Task: estimate the optPBE-vdW result for Al4Au3Ru (space group P4/mmm, tetragonal).
Answer: density of states within about 0.2 eV of the Fermi energy 0.422 states/eV per atom

Task: estimate the SCAN result for CdZn7Ba2 (space group P-4m2, tetragonal).
Answer: density of states within about 0.2 eV of the Fermi energy 0.656 states/eV per atom

Q: What does DFT (LDA) give for Ta5V3 (space group P4/mmm)?
A: The density of states within about 0.2 eV of the Fermi energy is 1.613 states/eV per atom.

Q: What does DFT (LDA) give for Ta3Pt (space group Cmmm) (at 8 GPa)?
A: The density of states within about 0.2 eV of the Fermi energy is 0.934 states/eV per atom and the average electron speed at the Fermi level is 4.085 10⁵ m/s.

Task: estimate the DFT-PBEsol result for Cu2AuNi3 (space group P6/mmm, hexagonal).
Answer: density of states within about 0.2 eV of the Fermi energy 1.046 states/eV per atom, spin polarization around the Fermi energy -44.42 % and highest spin moment of any atom 0.330 μB

Task: estimate the DFT-PBEsol result for Pt2CoSc3 (space group P4/mmm, tetragonal) (biaxially strained by +1.5% in the (001) plane).
Answer: density of states within about 0.2 eV of the Fermi energy 0.600 states/eV per atom, E_MCA (positive: easy axis, negative: easy plane) 0.016 meV/atom, K_MCA (> 0 for an easy axis) 0.158 MJ/m³, orbital magnetic moment of the most magnetic element 0.045 μB, E_strain 4.177 meV/atom and direction-averaged in-plane stress σ_ip (positive for tension) 2.584 GPa

Task: estimate the DFT (LDA) result for CaCu2Sn2 (space group P4/nmm).
Answer: density of states within about 0.2 eV of the Fermi energy 0.414 states/eV per atom

Task: estimate the DFT-r2SCAN result for CrRhAs (space group P-62m) (spins parallel).
Answer: density of states within about 0.2 eV of the Fermi energy 0.477 states/eV per atom, spin polarization around the Fermi energy 48.55 % and highest spin moment of any atom 3.393 μB
Measurements on CrRhAs (P-62m) find an ordered moment of 2.21 μB (for Cr, 3.5 K, neutron powder diffraction).

Task: estimate the AM05 result for Au2BeSiTe4 (space group I-42m, tetragonal).
Answer: density of states within about 0.2 eV of the Fermi energy 0.107 states/eV per atom

Q: What does LAK give for Zn2Pt3V (space group P4/mmm, tetragonal) (biaxially strained by +1.6% in the (001) plane)?
A: The density of states within about 0.2 eV of the Fermi energy is 0.522 states/eV per atom.

Task: estimate the SCAN result for TiSn2Se3Te3 (space group Cm, monoclinic).
Answer: density of states within about 0.2 eV of the Fermi energy 0.279 states/eV per atom

Task: estimate the DFT-r2SCAN result for CuFeS2 (space group P-4m2) (remark: doubtful).
Answer: density of states within about 0.2 eV of the Fermi energy 0.875 states/eV per atom and average electron speed at the Fermi level 3.169 10⁵ m/s

Task: estimate the N12 result for GaCoNiV (space group F-43m, cubic).
Answer: density of states within about 0.2 eV of the Fermi energy 1.210 states/eV per atom, average electron speed at the Fermi level 1.577 10⁵ m/s, spin polarization around the Fermi energy -23.19 % and highest spin moment of any atom 0.404 μB

Task: estimate the DFT (LDA) result for WCrZr2N4 (space group C2/m, monoclinic) (fixed Zr2TiWN4 cell).
Answer: density of states within about 0.2 eV of the Fermi energy 0.438 states/eV per atom, spin polarization around the Fermi energy 26.66 % and highest spin moment of any atom 2.333 μB

Q: What does DFT-HSE06 give for InNiPtMg (space group F-43m, cubic) (+1% [111] uniaxial strain)?
A: The density of states within about 0.2 eV of the Fermi energy is 0.366 states/eV per atom and the average electron speed at the Fermi level is 9.458 10⁵ m/s.

Task: estimate the DFT-HSE06 result for indium monoselenide (InSe) (space group Pm-3m, cubic) (fixed InTe cell).
Answer: density of states within about 0.2 eV of the Fermi energy 0.465 states/eV per atom and average electron speed at the Fermi level 6.938 10⁵ m/s